First-principles data

We ran r2SCAN on an isolated sheet of Al2Ga2Te2SeS (remark: doubtful) and found that its IP is 5.19 eV.
When GeS (orthorhombic layered, Pnma) is measured, the ionisation energy is 5.74 eV (XPS). We ran rev-vdW-DF2 on an isolated sheet of orthorhombic GeS (space group #62) (N = 2 layers) and found that its IP is 5.11 eV.
We ran LDA on the MgZnO2(11-20) surface (space group #187) (slab thickness = 3.5 Å) and found that its IP is 4.93 eV.
As measured, HgTe (F-43m) has an ionisation energy of 5.5 eV (photoelectric threshold). When the (10-10) surface of wurtzite HgTe (space group P63mc) (12.0 Å film) is calculated with PBE, the IP is 4.95 eV.
Measurements on SiO2 (amorphous) find an ionisation energy of 9.4 eV. We ran PBEsol on the (001) surface plane of stishovite (SiO2) (space group #136) (slab thickness = 6.7 Å) and found that its IP is 6.85 eV.
We ran r2SCAN on the MgTe3(100) surface (space group #113) (slab thickness = 15.5 Å) (remark: doubtful: the cells may differ in a second way, such as a distortion that only some of them made, so their differences needn't come from the stated change) and found that its IP is 5.40 eV.
When a sheet of HfPtS2Se2 (space group Pm) (2 layers) is calculated with LDA+SOC (remark: doubtful), the IP is 5.22 eV.
We ran PBE on the Cd4HgS5(11-20) surface (space group #160) (slab thickness = 4.2 Å) and found that its IP is 5.90 eV.
When an isolated sheet of AlN is calculated with LDA, the IP is 5.62 eV.
We ran PBE on the Mg2Pb(111) surface (space group #225) (slab thickness = 8.0 Å) and found that its IP is 3.53 eV.
We ran PBE on the Ga2AlP3(010) surface (space group #44) (slab thickness = 17.5 Å) and found that its IP is 5.48 eV.
When an isolated sheet of As is calculated with HSE06, the IP is 4.79 eV.
When the (010) surface of Ga2AsP (space group Cm) (17.6 Å film) is calculated with r2SCAN, the IP is 5.27 eV.
When the (010) surface of AlH3 (space group Pnnm) (3.7 Å film) is calculated with HSE06@PBE, the IP is 6.97 eV.
We ran optB88-vdW on an isolated sheet of SnPtSe4 (space group #12) (1 layer thick) and found that its IP is 5.68 eV.
We ran rev-vdW-DF2 on an isolated sheet of Hf3TiS8 (space group #10) (1 layer thick) and found that its IP is 6.41 eV.